Calculated properties

Q: What does r²SCAN give for NiSrN in Pnma?
A: The shear elastic modulus is 37.3 GPa, the modulus of elasticity in tension is 96.2 GPa, the negative ratio of transverse to axial strain is 0.29, the mass per unit volume is 5.11 g/cm³, the bulk modulus under hydrostatic loading is 75.4 GPa and the elastic anisotropy (universal index) is 0.17.

Q: What does r²SCAN give for CoSc₂Si₃ in Cm?
A: The shear elastic modulus is 67.7 GPa, the modulus of elasticity in tension is 171 GPa, the negative ratio of transverse to axial strain is 0.26, the mass per unit volume is 4.23 g/cm³, the bulk modulus under hydrostatic loading is 118 GPa and the elastic anisotropy (universal index) is 0.40.

Q: What does r2SCAN+rVV10 give for Mo₆CaTe₆ in P6̄?
A: The shear elastic modulus is 26.8 GPa, the modulus of elasticity in tension is 67.6 GPa, the negative ratio of transverse to axial strain is 0.26, the mass per unit volume is 6.96 g/cm³, the bulk modulus under hydrostatic loading is 40.7 GPa and the elastic anisotropy (universal index) is 2.3.

Task: estimate the r2SCAN+U result for MnSr₂O₄ in P2₁/c.
Answer: shear elastic modulus 31.9 GPa, modulus of elasticity in tension 84.7 GPa, negative ratio of transverse to axial strain 0.33, mass per unit volume 4.71 g/cm³, bulk modulus under hydrostatic loading 79.0 GPa and elastic anisotropy (universal index) 1.1
Measurements on MnSr2O4 (layered perovskite, I4/mmm) find a bulk modulus of 129 GPa (quoted from earlier high-pressure experiment).

Q: What does r²SCAN give for Al₅ZnFe₄ in Pmmm?
A: The shear elastic modulus is 74.2 GPa, the modulus of elasticity in tension is 186 GPa, the negative ratio of transverse to axial strain is 0.25, the mass per unit volume is 5.44 g/cm³, the bulk modulus under hydrostatic loading is 125 GPa and the elastic anisotropy (universal index) is 1.0.

Q: What does r²SCAN give for AuCoCa₂N in P4/mmm?
A: The shear elastic modulus is 45.3 GPa, the modulus of elasticity in tension is 115 GPa, the negative ratio of transverse to axial strain is 0.27, the mass per unit volume is 6.48 g/cm³, the bulk modulus under hydrostatic loading is 79.0 GPa and the elastic anisotropy (universal index) is 1.1.

Q: What does r²SCAN give for Sr5CaAl2O8F2 in Fmm2?
A: The shear elastic modulus is 64.0 GPa, the modulus of elasticity in tension is 159 GPa, the negative ratio of transverse to axial strain is 0.24, the mass per unit volume is 4.68 g/cm³, the bulk modulus under hydrostatic loading is 102 GPa and the elastic anisotropy (universal index) is 0.12.

Task: estimate the r²SCAN result for Ga₄Ca₃Ge₄ in C2/m.
Answer: shear elastic modulus 26.1 GPa, modulus of elasticity in tension 67.7 GPa, negative ratio of transverse to axial strain 0.30, mass per unit volume 4.76 g/cm³, bulk modulus under hydrostatic loading 54.7 GPa and elastic anisotropy (universal index) 0.79

Task: estimate the r2SCAN+rVV10 result for C₁₄H₄S₁₂ in P1̄.
Answer: shear elastic modulus 8.6 GPa, modulus of elasticity in tension 21.6 GPa, negative ratio of transverse to axial strain 0.26, mass per unit volume 2.05 g/cm³, bulk modulus under hydrostatic loading 13.8 GPa and elastic anisotropy (universal index) 2.3

Q: What does r²SCAN give for Ca₂GeS₄ in Ama2?
A: The shear elastic modulus is 19.3 GPa, the modulus of elasticity in tension is 50.0 GPa, the negative ratio of transverse to axial strain is 0.29, the mass per unit volume is 2.87 g/cm³, the bulk modulus under hydrostatic loading is 39.8 GPa and the elastic anisotropy (universal index) is 0.36.
Experimentally, Ca2GeS4 (orthorhombic, Pnma) has a density of 2.66 g/cm³ (calculated from X-ray cell).

Q: What does r²SCAN give for Ba2SrZn3F12 in R-3m?
A: The shear elastic modulus is 21.5 GPa, the modulus of elasticity in tension is 58.6 GPa, the negative ratio of transverse to axial strain is 0.36, the mass per unit volume is 4.99 g/cm³, the bulk modulus under hydrostatic loading is 69.8 GPa and the elastic anisotropy (universal index) is 0.53.

Q: What does r²SCAN give for CuPt₄Co₃ in P4/mmm?
A: The shear elastic modulus is 91.5 GPa, the modulus of elasticity in tension is 242 GPa, the negative ratio of transverse to axial strain is 0.32, the mass per unit volume is 15.8 g/cm³, the bulk modulus under hydrostatic loading is 224 GPa and the elastic anisotropy (universal index) is 1.4.

Q: What does r²SCAN give for Sn₂Au₂Sr₃ in C2/m?
A: The shear elastic modulus is 21.1 GPa, the modulus of elasticity in tension is 54.3 GPa, the negative ratio of transverse to axial strain is 0.29, the mass per unit volume is 6.88 g/cm³, the bulk modulus under hydrostatic loading is 41.6 GPa and the elastic anisotropy (universal index) is 0.37.

Q: What does r²SCAN give for PtY₄SeS₂ in P2/m?
A: The shear elastic modulus is 43.5 GPa, the modulus of elasticity in tension is 110 GPa, the negative ratio of transverse to axial strain is 0.27, the mass per unit volume is 6.30 g/cm³, the bulk modulus under hydrostatic loading is 79.8 GPa and the elastic anisotropy (universal index) is 0.80.

Q: What does r2SCAN+rVV10 give for defect chalcopyrite cadmium indium telluride?
A: The shear elastic modulus is 14.8 GPa, the modulus of elasticity in tension is 37.9 GPa, the negative ratio of transverse to axial strain is 0.28, the mass per unit volume is 5.73 g/cm³, the bulk modulus under hydrostatic loading is 28.5 GPa and the elastic anisotropy (universal index) is 1.0.
In the lab, it shows a density of 5.9 g/cm³ (defect chalcopyrite).

Task: estimate the r²SCAN result for CrAl5 in R-3c.
Answer: shear elastic modulus 79.5 GPa, modulus of elasticity in tension 180 GPa, negative ratio of transverse to axial strain 0.13, mass per unit volume 3.50 g/cm³, bulk modulus under hydrostatic loading 81.7 GPa and elastic anisotropy (universal index) 0.07

Task: estimate the r²SCAN result for Cu₅NiMg₂ in P4/mmm.
Answer: shear elastic modulus 44.3 GPa, modulus of elasticity in tension 118 GPa, negative ratio of transverse to axial strain 0.33, mass per unit volume 6.95 g/cm³, bulk modulus under hydrostatic loading 118 GPa and elastic anisotropy (universal index) 2.6

Q: What does r²SCAN give for Al₄TiY in F4̄3m?
A: The shear elastic modulus is 69.5 GPa, the modulus of elasticity in tension is 168 GPa, the negative ratio of transverse to axial strain is 0.21, the mass per unit volume is 3.73 g/cm³, the bulk modulus under hydrostatic loading is 96.5 GPa and the elastic anisotropy (universal index) is 0.04.

Q: What does r²SCAN give for Sm-type terbium?
A: The shear elastic modulus is 26.5 GPa, the modulus of elasticity in tension is 64.8 GPa, the negative ratio of transverse to axial strain is 0.23, the mass per unit volume is 8.11 g/cm³, the bulk modulus under hydrostatic loading is 39.4 GPa and the elastic anisotropy (universal index) is 0.25.
In experiments on Tb (P63/mmc), the shear modulus is 22.8 GPa (low reliability) and the Young's modulus is 58 GPa. In experiments on Tb (hcp, P63/mmc), the Poisson's ratio is 0.26 and the density is 8.27 g/cm³. In experiments on Tb (α, hcp, P63/mmc), the bulk modulus is 39.9 GPa (isothermal).

Task: estimate the r²SCAN result for CrScC₂ in P6₃/mmc.
Answer: shear elastic modulus 140 GPa, modulus of elasticity in tension 336 GPa, negative ratio of transverse to axial strain 0.21, mass per unit volume 4.83 g/cm³, bulk modulus under hydrostatic loading 190 GPa and elastic anisotropy (universal index) 0.10

Task: estimate the r²SCAN result for Ga₁₂PdHo₄ in Im3̄m.
Answer: shear elastic modulus 60.4 GPa, modulus of elasticity in tension 148 GPa, negative ratio of transverse to axial strain 0.22, mass per unit volume 8.57 g/cm³, bulk modulus under hydrostatic loading 89.1 GPa and elastic anisotropy (universal index) 0.01

Task: estimate the r²SCAN result for SrPdCu in Imma.
Answer: shear elastic modulus 28.1 GPa, modulus of elasticity in tension 75.0 GPa, negative ratio of transverse to axial strain 0.33, mass per unit volume 7.35 g/cm³, bulk modulus under hydrostatic loading 75.2 GPa and elastic anisotropy (universal index) 0.37

Q: What does r²SCAN give for Nb₅Ta₂ in C2/m?
A: The shear elastic modulus is 40.4 GPa, the modulus of elasticity in tension is 113 GPa, the negative ratio of transverse to axial strain is 0.40, the mass per unit volume is 10.9 g/cm³, the bulk modulus under hydrostatic loading is 183 GPa and the elastic anisotropy (universal index) is 0.57.

Q: What does r²SCAN give for In₄Pt₂RhBa in R3̄m?
A: The shear elastic modulus is 29.8 GPa, the modulus of elasticity in tension is 78.3 GPa, the negative ratio of transverse to axial strain is 0.31, the mass per unit volume is 9.78 g/cm³, the bulk modulus under hydrostatic loading is 64.3 GPa and the elastic anisotropy (universal index) is 3.2.